DFT results

Within DFT-PBE, LiCoF4 [P21/c] is found to have a V/N of 11.3 Å³/atom. Measurements on it find a volume of 10.65 Å³/atom (diffraction).
Within DFT-PBE, Y2Se3 [R-3m] is found to have a V/N of 31.3 Å³/atom.
Mg5O4F2 [P-3m1] was studied in r2SCAN+rVV10, where its density equals 3.46 g/cm^3, its E_compound − E_competing phases equals 39 meV/atom and its cohesive energy per atom equals 5.24 eV/atom.
KAgC2O5 [P-1] was studied in r2SCANh, where its magnetic moment per atom equals 0.00 Bohr magnetons per atom.